{"compound": "platinum silicide (PtSi)", "space_group": "F-43m, No. 216", "method": "r2SCAN meta-GGA", "formation energy per atom [eV per atom]": -0.42, "lab value": "PtSi (Pnma): formation enthalpy -120 kJ/mol (298.15 K)"}
{"compound": "rock-salt magnesium oxide", "method": "r2SCAN meta-GGA", "direction-averaged optical dielectric constant": 2.997, "directionally averaged long-wavelength refractive index": 1.731, "signed birefringence (nε − nω)": 0.000, "lab value": "electronic permittivity 2.95 (NaCl type, infrared reflectivity oscillator fit), refractive index 1.715 (at 1529.52 nm, 296.45 K)"}
{"compound": "SrMn2As2", "space_group": "P-3m1, No. 164", "system": "(0001) plane strained biaxially by -0.8%", "method": "GGA-PBE", "lattice strain perpendicular to the (0001) planes [%]": 0.436}
{"compound": "ordered Hf0.5Zr0.5Se2", "system": "2D form, isotropic in-plane strain of +3%", "method": "r2SCAN meta-GGA", "electron affinity [eV]": 5.03}
{"compound": "ordered Al0.5In0.5N", "space_group": "R-3m, No. 166", "method": "GGA-PBE", "theoretical electronic band gap [eV]": 1.95, "lab value": "Al0.5In0.5N (alloy, wurtzite, P63mc): optical gap 2.56 eV (film, sputtered on sapphire, degenerate n-type 10^20-10^21 cm-3, Burstein-Moss shifted)"}
{"compound": "antiperovskite tetracobalt nitride", "system": "uniaxial [111] strain of +2.4%", "method": "DFT-LDA", "magnetic moment per atom [μ_B/atom]": 1.21}
{"compound": "Ba2PbSn3O9", "space_group": "P4/mmm, No. 123", "method": "SCAN", "remark": "doubtful", "harmonic average of the effective mass of holes over crystal directions [m_0]": 1.586}
{"compound": "WNbCSi", "space_group": "R3m, No. 160", "system": "(0001) plane strained biaxially by +1.2%", "method": "GGA-PBE", "average volume per atom [Å^3/atom]": 13.8}
{"compound": "C", "space_group": "Fd-3m", "system": "+3% biaxial strain in the (110) plane, other dimensions held", "method": "PET-OMat-S+D3(BJ) (machine-learned potential)", "E_strained − E_unstrained [meV per atom]": 36.27, "average in-plane stress (tensile positive) [GPa]": 32.28}
{"compound": "SbNbAs2Br2", "space_group": "P-6m2", "system": "on the lattice of SbNbAs2Cl2", "method": "PBE+D3(BJ)", "mean nearest-neighbour distance [Å]": 2.801, "mean distance between the bromine site and the 3 closest atoms [Å]": 2.954}
{"compound": "Ti3SiSe8", "space_group": "C2/m, No. 12", "system": "(100) plane strained biaxially by -0.8%", "method": "PET-OMat-S (machine-learned potential)", "E_strained − E_unstrained [meV per atom]": 0.985, "average in-plane stress (tensile positive) [GPa]": -0.904}
{"compound": "ordered MgSn0.5Ge0.5O3", "space_group": "R3, No. 146", "method": "revPBE+D3(BJ)", "formation energy per atom [eV per atom]": -2.00}
{"compound": "Ga3NPAs", "space_group": "Cm, No. 8", "system": "+2% equibiaxial strain in (001), other strain components zero", "method": "GGA-PBE", "N(E) within ~0.2 eV of EF [states/eV per atom]": 0.013}
{"compound": "ordered ScSe0.75S0.25", "space_group": "Pm-3m, No. 221", "method": "WC", "remark": "doubtful", "N(E) within ~0.2 eV of EF [states/eV per atom]": 0.560}
{"compound": "NbMo2ReS8", "space_group": "P3m1, No. 156", "system": "(0001) plane strained biaxially by -1.5%", "method": "rev-vdW-DF2", "lattice strain perpendicular to the (0001) planes [%]": 0.500}
{"compound": "ZnGeSi2N4", "space_group": "I-4, No. 82", "method": "GGA-PBEsol", "N(E) within ~0.2 eV of EF [states/eV per atom]": 0.083}